Computed values

With r2SCAN+rVV10, we obtain for W substituting for Hf in 1T-HfTe2 (P-3m1) (1 in 9) (remark: doubtful) an energy of substitution of 4.0 eV.
With hybrid DFT (HSE06), we obtain for Cd substituting for Ga (site 3 of 4) in In2Ga2P3As (P1) (1 in 8) a calculated largest energy gap near the Fermi level of 1.199 eV and a calculated HOMO-LUMO energy gap ΔE_HL of 0.000 eV.
With HISS+SOC, we obtain for the (100) surface plane of Rb2NiSb2 (Cmcm, #63) (thickness t = 14.7 Å) an ionization energy of 3.5 eV.
Calculations on Mn replacing Ta (MnTa) in HfTaNb6 (Amm2, #38) (16.7% Mn-doped) with hybrid DFT (HSE06) yield a density of states N(E) averaged over approximately E_F ± 0.4 eV of 1.000 states/eV per atom.
With DFT (r2SCAN), we obtain for a neutral vacant Zr site (VZr) (17-fold site) in Zr5BSn3 (P63/mcm, #193) (supercell size: 36 atoms, reference: pure elements) a formation enthalpy of 4.6 eV.
Calculations on Ga replacing Al (GaAl) in BeAl2SiN4 (I-42m, #121) (on 1 of 16 sublattice sites) with hybrid DFT (HSE06) yield a calculated largest energy gap near the Fermi level of 4.707 eV and a calculated HOMO-LUMO energy gap ΔE_HL of 4.707 eV.
Calculations on the (010) surface plane of Cr4N (Fdd2, #43) (thickness t = 9.2 Å) with hybrid DFT (HSE06) (remark: doubtful: it includes the strain energy of another functional's geometry) yield a surface energy σ of 2.7 J/m2.
With TM, we obtain for AgIF6 (Fm-3m, #225) a calculated largest energy gap near the Fermi level of 1.918 eV and a calculated HOMO-LUMO energy gap ΔE_HL of 1.918 eV.
Calculations on Ti4Fe4Co3IrIn4 (P-43m, #215) with SevenNet-0 (machine-learned potential) yield a highest Γ-point phonon frequency of the simulation cell of 232.5 cm-1 and an enthalpy of mixing ΔH_mix from the F-43m end members TiFeIrIn and TiFeCoIn of 5.566 meV/atom.
With hybrid DFT (HSE06), we obtain for the (11-20) surface plane of In3Ga2P4Sb (R3m, #160) (thickness t = 6.2 Å) a calculated VBM–CBM gap of 1.0 eV.
Calculations on Ge substituting for C (site 1 of 2) in SrZnC2N4 (P21/m) (1 in 8) with DFT (PBEsol) yield an energy of substitution of 3.0 eV.
Calculations on the (100) surface plane of CaPd4In2 (P42/mnm, #136) (thickness t = 7.8 Å) with r2SCAN+rVV10 (remark: doubtful) yield a density of states N(E) averaged over approximately E_F ± 0.2 eV of 0.461 states/eV per atom.
Calculations on Cd4ZnS5 (Imm2, #44) with SG4 (remark: doubtful) yield an average high-frequency dielectric constant of 6.301 and a direction-averaged n(0) of 2.510.
With N12-SX, we obtain for the (11-20) surface plane of CuInS2 (R3m, #160) (thickness t = 7.8 Å) a calculated VBM–CBM gap of 1.3 eV. Experimentally, bulk CuInS2 (phase not stated) has a band gap of 1.55 eV (single crystal, 4.2 K, free exciton A energy plus exciton binding energy, photoluminescence).
With DFT (PBEsol), we obtain for Ag replacing Ta (AgTa) in cubic KTaO3 (on 1 of 8 sublattice sites) (remark: doubtful: the moment doesn't fit the electron count, so bands are partly filled on this k-mesh) a net spin magnetization integrated over the cell of 0.694 μ_B and a largest local spin magnetic moment μ_spin of 0.164 μ_B.
With DFT (PBEsol), we obtain for MnCoB2 (Pmc21, #26) an a of 2.998 Å, a unit-cell edge length b of 3.952 Å and a cell parameter along the c axis of 5.276 Å.
With optB88-vdW, we obtain for Si replacing Mo (SiMo) in epsilon-MoO3 (on 1 of 8 sublattice sites) a net spin magnetization integrated over the cell of 2 μ_B and a largest local spin magnetic moment μ_spin of 1.161 μ_B.
With DFT (PBEsol), we obtain for MgHfPd2 (P63/mmc, #194) a density of states N(E) averaged over approximately E_F ± 0.4 eV of 0.589 states/eV per atom.
Calculations on ZrPtAl (P-62c, #190) with rev-vdW-DF2 yield a density of states N(E) averaged over approximately E_F ± 0.4 eV of 0.470 states/eV per atom.
With r2SCAN+rVV10, we obtain for a two-dimensional (2D) nanosheet of SiSbTe3 (R-3, #148) (layer count 2) an ionization energy of 4.9 eV.
Calculations on the (001) surface plane of pyrite-type LiO2 (thickness t = 9.6 Å) with DFT (r2SCAN) (remark: doubtful) yield a minimum interatomic distance of 1.315 Å.
Calculations on SrTaIr2Al (I-4m2, #119) with DFT (LDA) yield a density of states N(E) averaged over approximately E_F ± 0.4 eV of 0.747 states/eV per atom.
Calculations on a neutral Sb-on-Ga antisite (SbGa) (next to 4 P) in In2Ga3P3Sb2 (Cm, #8) (supercell size: 30 atoms) with DFT (r2SCAN) yield an average displacement of first-nearest-neighbor atoms away from the defect site of 0.214 Å and a largest atomic shift in the host crystal of 0.325 Å.
With DFT (LDA), we obtain for As replacing Si (AsSi) in SrIrSi (P213, #198) (on 1 of 8 sublattice sites) a density of states N(E) averaged over approximately E_F ± 0.4 eV of 0.566 states/eV per atom.
Calculations on Rb2KCoH6 (Fm-3m) with PET-OMat-S+D3(BJ) (machine-learned potential) yield an enthalpy of formation of -0.3 eV atom⁻¹.
With DFT (PBEsol), we obtain for Sb replacing Bi (SbBi) (6-fold site) in triclinic BiNbO4 (on 1 of 4 sublattice sites) a calculated largest energy gap near the Fermi level of 2.372 eV and a calculated HOMO-LUMO energy gap ΔE_HL of 2.372 eV. Experimentally, BiNbO4 (P-1) has an optical gap of 3.36 eV (at an unstated temperature, by diffuse reflectance, on a polycrystal).
Calculations on Ti4PdS8 (I-4m2, #119) with DFT (r2SCAN) yield a volume of 19 Å^3/atom.
With DFT (PBEsol), we obtain for a neutral Cu-on-Mg antisite (CuMg) (next to 1 Cu, 12 Mg and 1 Y) in Mg11YCu (C2/m, #12) (supercell size: 52 atoms) a density of states N(E) averaged over approximately E_F ± 0.4 eV of 0.502 states/eV per atom.
Calculations on a neutral vacant Se site (VSe) in ZrSSe (P63mc, #186) (supercell size: 24 atoms) with r2SCAN+rVV10 (remark: doubtful: the moment doesn't fit the electron count, so bands are partly filled on this k-mesh) yield a net spin magnetization integrated over the cell of 1.761 μ_B and a largest local spin magnetic moment μ_spin of 0.235 μ_B.
Calculations on a two-dimensional (2D) nanosheet of In7GaSe8 (R3m, #160) (layer count 2) with rVV10 (remark: doubtful) yield an ionization energy of 5.7 eV.
Calculations on Cd replacing Au (CdAu) in Pd2Au (I4/mmm, #139) (on 1 of 9 sublattice sites) with DFT (LDA) yield a density of states N(E) averaged over approximately E_F ± 0.4 eV of 1.181 states/eV per atom.
Calculations on Mg2CdZn2Te5 (I-4m2, #119) with DFT (LDA) yield a direction-averaged hole mass m_h (harmonic mean) of 0.258 m_e.